At the DD-RSH-CAM level, NaTlO<sub>2</sub> (sodium thallium oxide) (space group R3m, No. 160) shows a calculated E<sub>g</sub> of 2.6 eV.

At the r²SCAN level, ordered Cd<sub>0.5</sub>Zn<sub>0.5</sub>Te (space group P3m1, No. 156) shows a lowest ω<sub>opt</sub>(Γ) (< 0 if imaginary) of 20.44 cm^-1, a lattice thermal conductivity (κ<sub>xx</sub> + κ<sub>yy</sub> + κ<sub>zz</sub>)/3 at 300 K of 4.054 W/(m K), an in-plane (⊥ c) lattice thermal conductivity at 300 K of 4.426 W/(m K) and an orientation-averaged phonon thermal conductivity at 300 K for isotopically pure material of 4.137 W/(m K). When Cd0.5Zn0.5Te (alloy, F-43m) is measured, the thermal conductivity is 2.473 W/(m K) (295 K, photopyroelectric diffusivity and effusivity).

At the PET-OMAD-S (machine-learned potential) level, In2Ga3P2Bi3 (space group R3m) shows a ΔH<sub>f</sub> of 0.0 eV per atom.

At the DFT-LDA level, InGa3Te3S (space group P3m1) (+2% biaxial strain in the (0001) plane) shows a calculated min. direct gap of 0.270 eV.

According to HISS+SOC, CuHg2GaSe3S (space group Cm) has a directionally averaged hole effective mass (harmonic mean) of 0.214 mₑ.

At the r²SCAN level, GaBiO<sub>4</sub> (gallium bismuth oxide) (space group Cmmm, No. 65) (remark: without LO-TO splitting) shows an ω<sub>max</sub>(Γ) of 706 cm^-1.

According to r²SCAN, Cd<sub>5</sub>Sn<sub>3</sub>Se<sub>8</sub> (cadmium tin selenide) (space group R-3m, No. 166) (+1.5% biaxial strain in the (0001) plane) has a calculated E<sub>g</sub> of 0.0 eV.

According to optB86b-vdW, the Ag-In-Sn compound AgInSn (space group P4<sub>2</sub>/mmc, No. 131) has a density of states within about 0.2 eV of the Fermi energy of 0.388 states/eV per atom.

According to PET-OMAD-S (machine-learned potential), the Pt-Cu-Al compound Pt<sub>2</sub>CuAl (space group P4/mmm, No. 123) has a compression modulus of 199 GPa.

According to HSE12, Pb<sub>2</sub>GeSSe<sub>5</sub> (space group P3m1, No. 156) (on the lattice of Sn2GeSSe5) has a calculated E<sub>g</sub> of 0.0 eV.

According to r2SCAN+SOC, the Al-Zn-In compound Al<sub>3</sub>ZnIn<sub>2</sub> (space group P4/mmm, No. 123) has a calculated E<sub>g</sub> of 0.0 eV.

At the GGA-PBEsol level, the Sc-Li-Zn-Al compound ScLiZnAl (space group F-43m, No. 216) shows an elastic modulus C<sub>44</sub> of 67.31 GPa, a direction-averaged ω<sub>p</sub> of 4.563 eV, a mean ρ<sub>0</sub> × λ over crystal directions of 13.31 10⁻¹⁶ Ω m², a ν (Hill average) of 0.224, a longitudinal wave velocity of the polycrystalline aggregate of 6.064 km s⁻¹ and a polycrystalline transverse sound velocity of 3.619 km s⁻¹.